We ran AM05 on V2H in C2/m and found that its computed band gap is 0.00 eV. When VH0.5 (alloy) is measured, the band gap is 0 eV (a metal, no gap).

When Mn3Ni5 in Im-3m is calculated with PBE, the mean atomic volume is 12.0 Å³/atom.

We ran PBE+SOC on cubic BaCa₃ in Fm3̄m, cubic (same cell size and shape as BaSr₃) (remark: doubtful) and found that its DOS within ~0.2 eV of EF is 1.782 states/eV per atom and its mean carrier speed at the Fermi energy is 2.528 10⁵ m/s.

We ran PET-OMat-S (machine-learned potential) on TaSi5C6 in P3m1 (remark: doubtful: the cell is unstable against strain in DFT) and found that its elastic stiffness coefficient c44 is 87.71 GPa.

When SrAl2Te4 in I422 is calculated with rev-vdW-DF2, the bulk modulus K is 29 GPa.

When tetragonal Au₂ClI in P4mm, tetragonal is calculated with MACE-MPA-0+D3(BJ) (machine-learned potential), the enthalpy of formation is -0.08 eV atom⁻¹.

When Cd4S3Te in P3m1 is calculated with PBEsol+D3, the mean atomic volume is 25.9 Å³/atom.

We ran PBE+U on BaSrNiF6 in Aea2 and found that its enthalpy of formation is -3.45 eV atom⁻¹.

We ran MACE-MPA-0+D3(BJ) (machine-learned potential) on Ga4TeSe2S in P3m1 and found that its arithmetic mean of the Voigt and Reuss shear moduli is 19.12 GPa, its Hill-averaged Young's modulus is 48.16 GPa, its elastic stiffness coefficient c11 is 75.68 GPa, its elastic stiffness coefficient c12 is 22.72 GPa, its elastic stiffness coefficient c13 is 16.13 GPa and its elastic stiffness coefficient c33 is 48.10 GPa.

We ran PBEsol on SiSn in Pmma (remark: without LO-TO splitting) and found that its highest-frequency Γ mode without LO–TO splitting is 405 cm⁻¹.

When AlIn2GaN2As2 in P2 (+1.6% uniaxial strain along [010]) is calculated with PBE, the DOS within ~0.2 eV of EF is 0.175 states/eV per atom, the energy difference ΔE with respect to the unstrained lattice is 0.829 meV per atom and the applied uniaxial stress (σ > 0 for tension) is 0.881 GPa.

When YNiAl in P-62m is calculated with PBEsol, the mean atomic volume is 17.6 Å³/atom.

When triclinic AgFeBO₃ in P1̄, triclinic is calculated with PBE+U, the largest on-site spin moment is 3.730 μ_B.

We ran PBEsol on BaCo2As2 in I4/mmm and found that its magnetic moment per atom is 0.02 μB/atom.

When rutile magnesium difluoride in P4₂/mnm, tetragonal (at 2.5 GPa) is calculated with GLLB-SC, the computed band gap is 12.93 eV. Measurements on MgF2 (P42/mnm) at ambient pressure find a band gap of 12.0 eV.

When orthorhombic ScB₃N₄ in Imm2, orthorhombic is calculated with rVV10, the mean atomic volume is 10.0 Å³/atom.

We ran MACE-MPA-0 (machine-learned potential) on monoclinic Pt₂PdNiSi₄ in Pm, monoclinic (under biaxial strain of +2% in the (100) plane) and found that its mean atomic volume is 14.7 Å³/atom.

When greenockite (cadmium(II) sulfide) is calculated with LDA, the elastic stiffness coefficient c33 is 101.7 GPa and the elastic stiffness coefficient c44 is 15.47 GPa. In the lab, it shows a C33 of 93.8 GPa and a C44 of 14.58 GPa (B4 (α-ZnS type), 300 K).

When tetragonal barium titanium oxide (under biaxial strain of +1.5% in the (001) plane) is calculated with PET-OMAD-S (machine-learned potential), the mean atomic volume is 12.9 Å³/atom. Experimentally, unstrained BaTiO3 (P4mm) has a volume of 12.85 Å³/atom (diffraction).

We ran WC on hexagonal Ti₃Co₃Ge₂Si in P6̄, hexagonal and found that its DOS within ~0.2 eV of EF is 0.772 states/eV per atom.

We ran PBE on orthorhombic ScVSi₂ in Pmc2₁, orthorhombic (uniaxial ε_[001] = +4.5%, ε⊥ = 0) and found that its DOS within ~0.2 eV of EF is 0.468 states/eV per atom, its energy difference ΔE with respect to the unstrained lattice is 16.20 meV per atom and its applied uniaxial stress (σ > 0 for tension) is 7.359 GPa.

We ran PBEsol on SmY in P63/mmc (remark: not the ground state) and found that its DOS within ~0.2 eV of EF is 4.386 states/eV per atom, its mean carrier speed at the Fermi energy is 0.690 10⁵ m/s, its spin polarisation near the Fermi level is 65.45 %, its arithmetic mean of the Voigt and Reuss shear moduli is 18.37 GPa, its Hill-averaged Young's modulus is 45.37 GPa and its elastic stiffness coefficient c11 is 55.14 GPa.

We ran PBEsol on tetragonal WMoO₆ in P4/mmm, tetragonal and found that its elastic stiffness coefficient c33 is 612.5 GPa, its elastic stiffness coefficient c44 is 66.33 GPa, its polycrystalline Poisson's ratio ν (Hill average) is 0.276, its longitudinal sound speed in the polycrystalline material is 8.406 km/s, its isotropic aggregate VS is 4.676 km/s and its θD from elastic constants is 647.7 K.

We ran PBEsol on tetragonal NaBiSSe in I4₁md, tetragonal (under biaxial strain of -0.5% in the (110) plane) and found that its hole effective mass (harmonic mean over directions) is 0.129 m0, its energy difference ΔE with respect to the unstrained lattice is 0.372 meV per atom and its avg. in-plane stress (+ = tension) is -0.369 GPa.

When trigonal PbGe₇ in P3m1, trigonal is calculated with RPBE, the mean atomic volume is 26.8 Å³/atom.

We ran PBE on orthorhombic NiGe in Pnma (-0.8% biaxial strain in the (100) plane) and found that its DOS within ~0.2 eV of EF is 0.291 states/eV per atom.

When hexagonal GST147 in P3̄m1, trigonal is calculated with HSE06@PBE (remark: doubtful: the step to a band edge, which was taken from another method's bands, may not hold here), the computed minimum direct band gap is 0.264 eV.

When monoclinic In₂GaAlN₄ in Cm, monoclinic is calculated with HSE06@PBE, the computed minimum direct band gap is 1.801 eV.

When tetragonal CoAgAl₂ in P4/mmm, tetragonal (under biaxial strain of -2% in the (001) plane) is calculated with PBEsol, the computed band gap is 0.00 eV.

When Mn2HfO4 in P4122 is calculated with PBE+U, the a is 6.386 Å and the lattice constant c is 8.947 Å.

We ran SevenNet-l3i5 (machine-learned potential) on tetragonal La₂CrFeO₆ in P4/mmm, tetragonal (remark: not the ground state) and found that its mean atomic volume is 12.2 Å³/atom.

We ran Stillinger-Weber (force field) on monoclinic Cd₂Zn₂Se₃Te in Cm, monoclinic and found that its mean atomic volume is 26.5 Å³/atom.